According to DFT (PBEsol), tetragonal BiSc$_{2}$InN$_{4}$ (P4/mmm, No. 123) has a D$_{calc}$ of 7.516 g/cc, a mean nearest-neighbor separation of 2.342 Å, a unit-cell parameter a of 4.684 Å, a cell parameter along the c axis of 4.731 Å and a mean distance between the bismuth site and the 6 closest atoms of 2.350 Å.
Experimentally, CaPd2Si2 (I4/mmm) has a = 4.22, c = 9.77 Å. At the DFT (PBEsol) level, tetragonal CaPd$_{2}$Si$_{2}$ (I4/mmm, No. 139) shows a D$_{calc}$ of 6.015 g/cc, a mean nearest-neighbor separation of 2.563 Å, a unit-cell parameter a of 4.160 Å, a cell parameter along the c axis of 9.863 Å and a mean distance between the calcium site and the 16 closest atoms of 3.200 Å.
At the DFT (PBEsol) level, tetragonal Ti$_{2}$MoNi (P4/mmm, No. 123) shows a D$_{calc}$ of 7.309 g/cc, a mean nearest-neighbor separation of 2.641 Å, a unit-cell parameter a of 3.090 Å, a cell parameter along the c axis of 5.960 Å and a mean distance between the nickel site and the 8 closest atoms of 2.637 Å.
According to DFT (PBEsol), SiGe9 (R3m) has a D$_{calc}$ of 5.030 g/cc, a mean nearest-neighbor separation of 2.437 Å, a unit-cell parameter a of 3.993 Å, a cell parameter along the c axis of 48.89 Å and a mean distance between the silicon site and the 4 closest atoms of 2.422 Å.
According to DFT (PBE), trigonal InBNAs (P3m1, No. 156) has a D$_{calc}$ of 5.817 g/cc, a mean nearest-neighbor separation of 1.854 Å, a unit-cell parameter a of 3.475 Å, a cell parameter along the c axis of 5.856 Å and an average first-shell bond length around the B site of 1.531 Å.
According to PBE+D3(BJ), hexagonal HfCl$_{3}$ (hafnium(III) chloride) (P6$_{3}$/mcm, No. 193) has a D$_{calc}$ of 4.623 g/cc, a mean nearest-neighbor separation of 2.517 Å, a unit-cell parameter a of 6.321 Å, a cell parameter along the c axis of 5.914 Å and a mean distance between the hafnium site and the 6 closest atoms of 2.517 Å.
According to DFT (PBE), hexagonal AlSbO$_{4}$ (aluminium antimonate) (P6$_{3}$mc, No. 186) has a D$_{calc}$ of 2.441 g/cc, a mean nearest-neighbor separation of 1.767 Å, a unit-cell parameter a of 5.894 Å, a cell parameter along the c axis of 9.621 Å and a mean distance between the antimony site and the 4 closest atoms of 1.860 Å.
Experimentally, Au (Fm-3m) has a density of 19.32 g/cm³ (cast). According to DFT (PBEsol), bcc gold has a D$_{calc}$ of 19.17 g/cc and a unit-cell parameter a of 3.243 Å.
As measured, Sb (R-3m) has a density of 6.7 g/cm³ (cast) and a = 4.337, c = 11.105 Å (diffraction). According to DFT (PBE), rhombohedral Sb (R-3m) has a D$_{calc}$ of 6.354 g/cc, a mean nearest-neighbor separation of 2.953 Å, a unit-cell parameter a of 4.380 Å, a cell parameter along the c axis of 11.49 Å and a mean distance between the antimony site and the 3 closest atoms of 2.953 Å.
At the rev-vdW-DF2 level, Pb3TeO6 (P21/m) shows a D$_{calc}$ of 7.699 g/cc, a mean nearest-neighbor separation of 2.064 Å, a unit-cell parameter a of 7.392 Å, a unit-cell parameter b of 5.839 Å, a cell parameter along the c axis of 8.977 Å and a β (conventional cell) of 109.8 deg.
According to DFT (PBE), ScAlN2 (C2/m) has a D$_{calc}$ of 4.106 g/cc, a mean nearest-neighbor separation of 2.107 Å, a unit-cell parameter a of 10.12 Å, a unit-cell parameter b of 3.048 Å, a cell parameter along the c axis of 5.317 Å and a β (conventional cell) of 99.46 deg.
At the DFT (r2SCAN) level, tetragonal Sr$_{2}$WTeO$_{8}$ (I$\bar{4}$, No. 82) shows a D$_{calc}$ of 5.748 g/cc, a mean nearest-neighbor separation of 1.941 Å, a unit-cell parameter a of 5.459 Å, a cell parameter along the c axis of 11.91 Å and a mean distance between the strontium site and the 8 closest atoms of 2.594 Å.
At the r²SCAN+D3(BJ) level, monoclinic ordered TiSnS$_{2.5}$Se$_{1.5}$ (Pm, No. 6) shows a D$_{calc}$ of 4.497 g/cc, a mean nearest-neighbor separation of 2.502 Å, a unit-cell parameter a of 6.365 Å, a unit-cell parameter b of 3.578 Å, a cell parameter along the c axis of 11.84 Å and a β (conventional cell) of 90.64 deg.
At the rVV10 level, monoclinic AsB$_{3}$ (Cm, No. 8) shows a D$_{calc}$ of 3.428 g/cc, a mean nearest-neighbor separation of 1.760 Å, a unit-cell parameter a of 8.404 Å, a unit-cell parameter b of 3.035 Å, a β (conventional cell) of 105.7 deg and a mean distance between the boron site and the 3 closest atoms of 1.778 Å.
At the DFT (PBE) level, hexagonal TaAl$_{5}$ (P6$_{3}$22, No. 182) shows a D$_{calc}$ of 5.354 g/cc, a mean nearest-neighbor separation of 2.802 Å, a unit-cell parameter a of 5.009 Å, a cell parameter along the c axis of 9.018 Å and a mean distance between the tantalum site and the 12 closest atoms of 2.845 Å.
According to DFT (PBE), orthorhombic ordered GeS$_{0.25}$Se$_{0.25}$Te$_{0.5}$ (Pmm2, No. 25) has a D$_{calc}$ of 5.455 g/cc, a mean nearest-neighbor separation of 2.728 Å, a unit-cell parameter a of 4.060 Å, a unit-cell parameter b of 5.848 Å, a cell parameter along the c axis of 8.421 Å and a mean distance between the germanium site and the 6 closest atoms of 2.935 Å.
In the lab, LaAuSb2 (P4/nmm) shows a = 4.436, c = 10.432 Å (diffraction). At the DFT (PBEsol) level, LaAuSb2 (P4/nmm) shows a D$_{calc}$ of 9.512 g/cc, a mean nearest-neighbor separation of 3.009 Å, a unit-cell parameter a of 4.419 Å, a cell parameter along the c axis of 10.36 Å and a mean distance between the gold site and the 8 closest atoms of 2.982 Å.
Measurements on Mn (α, A12, I-43m) find a density of 7.43 g/cm³ (293 K). At the DFT (PBE) level, cubic Mn (manganese metal) (Im$\bar{3}$m, No. 229) (remark: not the ground state) shows a D$_{calc}$ of 8.295 g/cc, a mean nearest-neighbor separation of 2.426 Å, a unit-cell parameter a of 2.802 Å and a mean distance between the manganese site and the 8 closest atoms of 2.426 Å.
According to PBE+D3(BJ), monoclinic NbRe$_{3}$S$_{4}$Se$_{4}$ (Pm, No. 6) has a D$_{calc}$ of 8.121 g/cc, a mean nearest-neighbor separation of 2.435 Å, a unit-cell parameter a of 5.661 Å, a unit-cell parameter b of 3.158 Å, a cell parameter along the c axis of 12.53 Å and a β (conventional cell) of 90.69 deg.
According to DFT (PBEsol), Mg2Cu3O5 (Imm2) has a D$_{calc}$ of 5.036 g/cc, a mean nearest-neighbor separation of 1.952 Å, a unit-cell parameter a of 3.599 Å, a unit-cell parameter b of 17.81 Å, a cell parameter along the c axis of 3.284 Å and a mean distance between the copper site and the 4 closest atoms of 1.944 Å.
At the DFT (r2SCAN) level, Nb2CN (R-3m) shows a D$_{calc}$ of 7.942 g/cc and a mean nearest-neighbor separation of 2.201 Å.
At the DFT (LDA) level, orthorhombic RbNa$_{5}$S$_{6}$ (Amm2, No. 38) shows a D$_{calc}$ of 2.392 g/cc, a mean nearest-neighbor separation of 2.487 Å, a unit-cell parameter a of 5.230 Å, a unit-cell parameter b of 13.32 Å, a cell parameter along the c axis of 7.824 Å and a mean distance between the rubidium site and the 6 closest atoms of 3.061 Å.
As measured, ThO2 (face-centered cubic, Fm-3m) has a density of 10 g/cm³ (298 K, x-ray). At the DFT (r2SCAN) level, tetragonal ThO$_{2}$ (thorium oxide) (I4$_{1}$/amd, No. 141) shows a D$_{calc}$ of 7.385 g/cc, a mean nearest-neighbor separation of 2.303 Å, a unit-cell parameter a of 4.401 Å, a cell parameter along the c axis of 12.26 Å and a smallest separation between any thorium atom and another atom of 2.303 Å.
According to DFT (PBEsol), rhombohedral PSb (R3m, No. 160) has a D$_{calc}$ of 5.658 g/cc, a mean nearest-neighbor separation of 2.644 Å, a unit-cell parameter a of 3.922 Å, a cell parameter along the c axis of 10.10 Å and a mean distance between the phosphorus site and the 6 closest atoms of 2.832 Å.
According to DFT (r2SCAN), ZrSnSe4 (Cmmm) has a D$_{calc}$ of 5.373 g/cc, a mean nearest-neighbor separation of 2.654 Å, a unit-cell parameter a of 9.005 Å, a unit-cell parameter b of 9.154 Å, a cell parameter along the c axis of 3.943 Å and a mean distance between the zirconium site and the 6 closest atoms of 2.676 Å.
According to DFT (PBE), trigonal YAl$_{2}$N$_{3}$ (P3m1, No. 156) has a D$_{calc}$ of 3.922 g/cc, a mean nearest-neighbor separation of 1.960 Å, a unit-cell parameter a of 3.296 Å, a cell parameter along the c axis of 8.321 Å and a mean distance between the yttrium site and the 4 closest atoms of 2.196 Å.
At the DFT (PBE) level, Ga2AlAs2P (I-4m2) shows a D$_{calc}$ of 4.237 g/cc, a mean nearest-neighbor separation of 2.440 Å, a unit-cell parameter a of 4.005 Å, a cell parameter along the c axis of 16.97 Å and a mean distance between the phosphorus site and the 4 closest atoms of 2.412 Å.
According to DFT (PBEsol), tetragonal Ti$_{6}$MgAlC$_{2}$ (P4/mmm, No. 123) has a D$_{calc}$ of 4.129 g/cc, a mean nearest-neighbor separation of 2.252 Å, a unit-cell parameter a of 4.177 Å, a cell parameter along the c axis of 8.354 Å and a mean distance between the magnesium site and the 12 closest atoms of 3.000 Å.
Experimentally, Nb2O5 (phase not stated) has a density of 4.6 g/cm³ (given as specific gravity). At the DFT (PBE) level, orthorhombic Nb$_{2}$O$_{5}$ (niobia) (Pmmn, No. 59) shows a D$_{calc}$ of 4.409 g/cc, a mean nearest-neighbor separation of 1.864 Å, a unit-cell parameter a of 3.840 Å, a unit-cell parameter b of 13.01 Å, a cell parameter along the c axis of 4.009 Å and a smallest separation between any niobium atom and another atom of 1.784 Å.
According to DFT (PBE), orthorhombic AgPtCu$_{2}$Al$_{8}$ (C222, No. 21) has a D$_{calc}$ of 5.564 g/cc, a mean nearest-neighbor separation of 2.597 Å, a unit-cell parameter a of 5.069 Å, a unit-cell parameter b of 8.657 Å, a cell parameter along the c axis of 8.786 Å and a mean distance between the silver site and the 10 closest atoms of 2.663 Å.
According to DFT (PBE), cubic Sr$_{2}$HfGeO$_{6}$ (Fm$\bar{3}$m, No. 225) has a D$_{calc}$ of 6.807 g/cc, a mean nearest-neighbor separation of 2.117 Å, a unit-cell parameter a of 7.988 Å and a mean distance between the germanium site and the 6 closest atoms of 1.921 Å.
When VN (B1 rock-salt, Fm-3m) is measured, the density is 6.04 g/cm³ (directly measured, not X-ray). According to DFT (PBE), tetragonal VN (vanadium mononitride) (I4/mmm, No. 139) has a D$_{calc}$ of 6.175 g/cc, a mean nearest-neighbor separation of 2.057 Å, a unit-cell parameter a of 2.909 Å, a cell parameter along the c axis of 4.127 Å and a mean distance between the vanadium site and the 6 closest atoms of 2.059 Å.